Benchmark for C16H16 (P21/c)

### Volume
| source | value | notes |
|---|---|---|
| r2SCAN+rVV10 | 8.2 Å³/atom | calculated |
| experiment | 8.82 Å³/atom | 296 K, diffraction |